How well do first-principles methods describe Rb2NiO2 (I4/mmm)?

### Lattice constant c
| source | value | notes |
|---|---|---|
| lab | 13.146 Å | diffraction structure determination |
| HSE06 | 13.2 Å | calculated |
| PBE | 13.16 Å | calculated |
| PBEsol | 12.96 Å | calculated |

### Volume
| source | value | notes |
|---|---|---|
| lab | 22.82 Å³/atom | diffraction |
| BEEF-vdW | 24.47 Å³/atom | calculated |
| PET-OMat-S (machine-learned potential) | 23.5 Å³/atom | calculated |
| r2SCAN50 | 22.28 Å³/atom | calculated |
| r2SCAN+U+rVV10 | 22.01 Å³/atom | calculated |
| PBEsol | 22.08 Å³/atom | calculated |
| r2SCANh | 22.5 Å³/atom | calculated |
| r2SCAN+rVV10 | 21.97 Å³/atom | calculated |
| SevenNet-0+D3(BJ) (machine-learned potential) | 22.48 Å³/atom | calculated |
| r2SCAN+U | 22.59 Å³/atom | calculated |
| HSE06 | 23.18 Å³/atom | calculated |
| r²SCAN | 22.58 Å³/atom | calculated |
| PBE | 23.74 Å³/atom | calculated |
| MACE-MPA-0 (machine-learned potential) | 23.75 Å³/atom | calculated |

### Lattice constant a
| source | value | notes |
|---|---|---|
| lab | 4.166 Å | diffraction |
| HSE06 | 4.19 Å | calculated |
| PBE | 4.247 Å | calculated |
| PBEsol | 4.13 Å | calculated |